Computed values

Compound & Space group & System & Theory & Result & experimental value \\
\hline
TiSi2O6 & C222 & +2.4% biaxial strain in the (100) plane & DFT-LDA & distance from O to its farthest first-shell neighbor 1.804 Å; out-of-plane strain ε_⊥ for the (100) orientation -2.523 % & - \\
ordered Ga0.5Al1.5O3 & R-3, #148 & under uniaxial strain of +3% in the [0001] direction, other dimensions fixed & DFT (PBE) & calculated smallest valence-to-conduction band gap at the same k-point 4.296 eV & Ga0.5Al1.5O3 (alloy, R-3c): band gap = 7.88 eV (film, XPS energy-loss onset) \\